{"compound": "NiZrO3", "space_group": "R-3", "method": "DFT-PBEsol", "maximum local spin moment [μB]": 1.559}
{"compound": "HfTaTi2O8", "space_group": "C2/m", "system": "+4.5% biaxial strain in the (001) plane", "method": "hybrid DFT (HSE06)", "maximum local spin moment [μB]": 0.466}
{"compound": "Ba2LaRuO6", "space_group": "R-3", "system": "+1.6% uniaxial strain along [1-100]", "method": "vdW-DF2", "maximum local spin moment [μB]": 1.907, "experimental value": "unstrained Ba2LaRuO6 (P-1): ordered moment = 1.96 μB (powder, for Ru, neutron diffraction)"}
{"compound": "PrVOSe2", "space_group": "C2/m", "system": "-1.5% biaxial strain in the (001) plane", "method": "hybrid DFT (HSE06)", "maximum local spin moment [μB]": 1.914}
{"compound": "VCo3Se6", "space_group": "R-3", "method": "hybrid DFT (HSE06)", "maximum local spin moment [μB]": 1.927}
{"compound": "RaCrF6", "space_group": "R-3m", "method": "hybrid DFT (HSE06)", "maximum local spin moment [μB]": 2.011}
{"compound": "NiFe3O6", "space_group": "Cmmm", "system": "-4.5% uniaxial strain along [001]", "method": "DFT (r2SCAN)", "maximum local spin moment [μB]": 3.848, "uniaxial tensile stress (negative in compression) [GPa]": -12.62}
{"compound": "Mg5Ni3O8", "space_group": "R-3m", "system": "spins parallel", "method": "DFT-PBEsol", "maximum local spin moment [μB]": 1.529}
{"compound": "AgFe2SbTe4", "space_group": "C2", "method": "hybrid DFT (HSE06)", "maximum local spin moment [μB]": 3.593}
{"compound": "Ca2IrGaO6", "space_group": "C2/m", "system": "+1.5% biaxial strain in the (010) plane", "method": "hybrid DFT (HSE06)", "maximum local spin moment [μB]": 1.263}
{"compound": "RuAg2Cu3", "space_group": "P3m1", "system": "+1.2% biaxial strain in the (0001) plane", "method": "DFT (r2SCAN)", "remark": "doubtful", "maximum local spin moment [μB]": 1.079}
{"compound": "CrMg6", "space_group": "Fm-3m", "method": "DFT (r2SCAN)", "remark": "not the ground state", "maximum local spin moment [μB]": 3.916, "ν_VRH": 0.323}
{"compound": "C6H18Cr2N12", "space_group": "R-3", "method": "optB86b-vdW", "maximum local spin moment [μB]": 2.907}
{"compound": "BaNiS2O8", "space_group": "R-3", "method": "hybrid DFT (HSE06)", "maximum local spin moment [μB]": 1.781, "median optical transition energy E_med [eV]": 15.49}
{"compound": "BaCdMnO4", "space_group": "Fmm2", "method": "HLE16", "maximum local spin moment [μB]": 3.374}
{"compound": "Eu2H3Cl", "space_group": "P-3m1", "method": "hybrid DFT (HSE06)", "maximum local spin moment [μB]": 6.813}
{"compound": "nickel perrhenate", "space_group": "P-3", "system": "spins up-up-down", "method": "HSE12s", "maximum local spin moment [μB]": 1.793, "ΔE with respect to the FM-start solution [meV per Ni atom]": 0.024}
{"compound": "copper(II) tantalate", "space_group": "P-421m", "method": "HLE17", "maximum local spin moment [μB]": 0.614}
{"compound": "CrAuSe4", "space_group": "P2/m", "system": "spins 120° spiral", "method": "DFT (LDA)", "maximum local spin moment [μB]": 2.486, "energy relative to the ferromagnetically initialized state [meV per Cr atom]": -45.78}
{"compound": "FeNbGe2", "space_group": "Pmmn", "system": "spins up-down-up-down", "method": "WC", "maximum local spin moment [μB]": 1.962, "total energy with respect to the ferromagnetically initialised state [meV per Fe atom]": 361.2}
{"compound": "Cr2AlInSe6", "space_group": "Cm", "system": "spins ferromagnetic", "method": "TM", "maximum local spin moment [μB]": 3.017}
{"compound": "LuVNO", "space_group": "P4/mmm", "method": "DFT (r2SCAN)", "maximum local spin moment [μB]": 2.411}
{"compound": "U2O2Cl5", "space_group": "Cmmm", "method": "LDA+U", "maximum local spin moment [μB]": 1.214}
{"compound": "nickel orthosilicate", "space_group": "Fd-3m", "system": "at 20 GPa", "method": "revM06", "maximum local spin moment [μB]": 1.732, "experimental value": "Ni2SiO4 (Pnma) at ambient pressure: ordered moment = 2.03 μB (for Ni, 2 K, neutron powder diffraction)"}
{"compound": "CoNi5Cu4", "space_group": "P4/mmm", "system": "-0.8% uniaxial strain along [100]", "method": "DFT-PBEsol", "maximum local spin moment [μB]": 1.648, "strain energy [meV atom⁻¹]": 0.520, "uniaxial tensile stress (negative in compression) [GPa]": -1.909}
{"compound": "Sc4WMn5", "space_group": "P4/mmm", "system": "spins alternating (110) planes", "method": "DFT-PBEsol", "maximum local spin moment [μB]": 2.338, "energy relative to the FM-initialized state [meV per Mn atom]": 75.33, "spin polarisation near the Fermi level [%]": -3.18}
{"compound": "VIn2AlO6", "space_group": "R3", "method": "HSE12s", "maximum local spin moment [μB]": 1.872}
{"compound": "Ba3SrFe2O6", "space_group": "C2", "method": "DFT (r2SCAN)", "maximum local spin moment [μB]": 3.401}
{"compound": "InMnVF6", "space_group": "P312", "system": "-3.6% uniaxial strain along [11-20]", "method": "PBEsol+U", "maximum local spin moment [μB]": 4.677}
{"compound": "CsMnFeO6", "space_group": "P-31c", "method": "DFT (r2SCAN)", "remark": "not the ground state", "maximum local spin moment [μB]": 2.424, "relative energy E_rel (reference: P-31m ordering) [meV atom⁻¹]": 0.210}
{"compound": "CrGaB2O6", "space_group": "R-3", "system": "+2.25% uniaxial strain along [0001]", "method": "hybrid DFT (HSE06)", "maximum local spin moment [μB]": 2.885}
{"compound": "ferric arsenate", "space_group": "C2", "system": "on the lattice of FePO4", "method": "LC-ωPBE", "maximum local spin moment [μB]": 4.182, "experimental value": "unstrained FeAsO4 (P21/c): ordered moment = 4.01 μB (for Fe, 4.2 K, time-of-flight neutron powder diffraction)"}